We ran SevenNet-0 (machine-learned potential) on Nb2AlC MAX phase (No. 194) and found that its Voigt–Reuss–Hill shear modulus is 48.97 GPa, its VRH Young's modulus is 133.2 GPa, its elastic stiffness c11 is 212.5 GPa, its elastic stiffness c12 is 123.1 GPa, its elastic stiffness c13 is 126.3 GPa and its elastic stiffness c33 is 249.6 GPa. In experiments on Nb2AlC (P63/mmc), the shear modulus is 117 GPa (polycrystal, ultrasonic speeds of sound) and the Young's modulus is 286 GPa (polycrystal, ultrasonic speeds of sound).
We ran DFT-PBEsol on Nb2AuAl3 intermetallic (No. 166) and found that its Voigt–Reuss–Hill shear modulus is 111.0 GPa, its VRH Young's modulus is 272.1 GPa, its elastic stiffness c11 is 301.1 GPa, its elastic stiffness c12 is 79.37 GPa, its elastic stiffness c13 is 96.19 GPa and its elastic stiffness c33 is 348.5 GPa.
We ran MACE-MPA-0 (machine-learned potential) on the bismuth gallium iron oxide BiGa2FeO6 (No. 146) (remark: not the ground state) and found that its Voigt–Reuss–Hill shear modulus is 52.56 GPa, its VRH Young's modulus is 140.4 GPa, its elastic stiffness c11 is 250.0 GPa, its elastic stiffness c12 is 134.4 GPa, its elastic stiffness c13 is 83.66 GPa and its elastic stiffness c33 is 200.2 GPa.
We ran SevenNet-0 (machine-learned potential) on SrCaCd4Al4N8 (P1) and found that its Voigt–Reuss–Hill shear modulus is 45.77 GPa, its VRH Young's modulus is 119.6 GPa, its Poisson's ratio (Voigt–Reuss–Hill average) is 0.307, its polycrystalline P-wave velocity is 5.584 km/s, its v_t (polycrystal) is 2.948 km/s and its Θ_D (elastic) is 407.4 K.
When TaRh (P4/mmm) is calculated with PET-OMat-S (machine-learned potential), the Voigt–Reuss–Hill shear modulus is 67.20 GPa, the VRH Young's modulus is 183.4 GPa, the elastic stiffness c11 is 340.7 GPa, the elastic stiffness c12 is 141.7 GPa, the elastic stiffness c13 is 185.4 GPa and the elastic stiffness c33 is 332.3 GPa.
We ran PET-OMat-S (machine-learned potential) on Ti2FePt9 intermetallic (No. 123) (remark: not the ground state) and found that its Voigt–Reuss–Hill shear modulus is 94.95 GPa, its VRH Young's modulus is 248.9 GPa, its elastic stiffness c11 is 307.4 GPa, its elastic stiffness c12 is 178.8 GPa, its elastic stiffness c13 is 175.6 GPa and its elastic stiffness c33 is 300.5 GPa.
We ran MACE-MPA-0 (machine-learned potential) on the lead mercury selenide PbHgSe2 (No. 12) and found that its Voigt–Reuss–Hill shear modulus is 10.41 GPa, its VRH Young's modulus is 29.00 GPa, its Poisson's ratio (Voigt–Reuss–Hill average) is 0.393, its polycrystalline P-wave velocity is 2.608 km/s, its v_t (polycrystal) is 1.095 km/s and its Θ_D (elastic) is 122.8 K.
When B1 InN (at p = 1 GPa) is calculated with DFT-r2SCAN, the Voigt–Reuss–Hill shear modulus is 111.3 GPa, the VRH Young's modulus is 279.4 GPa, the elastic stiffness c11 is 301.9 GPa, the elastic stiffness c12 is 135.1 GPa and the elastic stiffness c44 is 134.9 GPa.
When the iron ruthenium silicide Fe2Ru5Si (No. 55) is calculated with MACE-MPA-0 (machine-learned potential) (remark: not the ground state), the Voigt–Reuss–Hill shear modulus is 112.6 GPa, the VRH Young's modulus is 295.4 GPa, the Poisson's ratio (Voigt–Reuss–Hill average) is 0.312, the polycrystalline P-wave velocity is 6.359 km/s, the v_t (polycrystal) is 3.323 km/s and the Θ_D (elastic) is 469.1 K.
We ran rev-vdW-DF2 on Ge1 H6 Sr1 (No. 225) and found that its Voigt–Reuss–Hill shear modulus is 11.73 GPa, its VRH Young's modulus is 30.62 GPa, its elastic stiffness c11 is 67.61 GPa, its elastic stiffness c12 is 5.37 GPa and its elastic stiffness c44 is 5.25 GPa.
We ran SevenNet-0 (machine-learned potential) on TbPd4Au intermetallic (No. 216) and found that its Voigt–Reuss–Hill shear modulus is 29.50 GPa, its VRH Young's modulus is 82.35 GPa, its elastic stiffness c11 is 160.6 GPa, its elastic stiffness c12 is 117.1 GPa, its elastic stiffness c44 is 36.19 GPa and its Poisson's ratio (Voigt–Reuss–Hill average) is 0.396.
When Hf2Pd3Ag intermetallic (No. 99) is calculated with SevenNet-0 (machine-learned potential), the Voigt–Reuss–Hill shear modulus is 27.57 GPa, the VRH Young's modulus is 77.96 GPa, the elastic stiffness c11 is 169.5 GPa, the elastic stiffness c12 is 160.7 GPa, the elastic stiffness c13 is 121.8 GPa and the elastic stiffness c33 is 213.8 GPa.